Simulation summary

Q: What does SCAN+rVV10 give for AlW2TiC2 (space group P63/mmc, #194) (remark: doubtful: it includes the strain energy of another functional's geometry)?
A: The ΔEf is -0.42 eV per atom.

Q: What does WC give for L12 CrPd3 (space group Pm-3m)?
A: The electronic density of states near the Fermi level (within about 0.4 eV) is 1.193 states/eV per atom and the largest on-site spin moment is 3.072 μB.

Task: estimate the PET-OMat-S (machine-learned potential) result for PdHg2Zn2 (space group R-3m).
Answer: ΔEf -0.03 eV per atom

Task: estimate the r2SCAN+SOC result for ReSnSSe3 (space group Pm, #6).
Answer: net spin moment 0.25 μB/atom

Q: What does TM give for AlAg4Sc5 (space group P4/mmm, #123) (remark: doubtful: it includes the strain energy of another functional's geometry)?
A: The ΔEf is -0.27 eV per atom.

Task: estimate the r2SCAN result for GaRe2C (space group P63/mmc, #194).
Answer: electronic density of states near the Fermi level (within about 0.2 eV) 0.763 states/eV per atom

Task: estimate the SCAN+rVV10 result for β-PbO2 (space group P42/mnm).
Answer: R(589 nm) 19.29 %, refractive index at a wavelength of 589 nm 2.407, extinction coefficient at 589 nm 0.567, refractive index at a wavelength of 193 nm 1.790 and extinction coefficient at 193 nm 0.825
In experiments on it, the refractive index is 2.229.

Task: estimate the HLE17 result for CsScCuF6 (space group P312).
Answer: net spin moment 0.11 μB/atom

Task: estimate the rVV10 result for C14H4Te12 (space group P-1, #2) (at 3 GPa).
Answer: electronic density of states near the Fermi level (within about 0.4 eV) 0.127 states/eV per atom

Q: What does r2SCAN+rVV10 give for MnCsOSe (space group P4/nmm, #129) (remark: not the ground state)?
A: The net spin moment is 1.00 μB/atom.

Q: What does MACE-MPA-0 (machine-learned potential) give for MnPbIn2Cl6 (space group R-3, #148)?
A: The K0 is 24 GPa.

Task: estimate the PBEsol result for LaCoSi (space group P4/nmm).
Answer: theoretical density 6.548 g/cm^3, mean distance to the closest neighbouring atom 2.540 Å, a-axis lattice constant 4.000 Å, lattice parameter c 7.162 Å and average Co-site bond length (4 nearest neighbors) 2.306 Å
In the lab, it shows a = 4.083, c = 7.194 Å.